Computed values

cassiterite (SnO2), (001) in-plane biaxial strain of -1% by DFT-PBEsol => V/N 12.0 Å^3/atom [experiment: unstrained SnO2 (P42/mnm): volume = 11.92 Å³/atom (diffraction)]
HfTiN2 (space group P4/mmm, tetragonal), periodic 1/1 multilayer by DFT-PBE => V/N 10.8 Å^3/atom
L12 Ni3Ge by DFT-PBE => V/N 11.4 Å^3/atom
B1 HfC, external pressure of 8 GPa by PET-OMAD-S (machine-learned potential) => V/N 11.9 Å^3/atom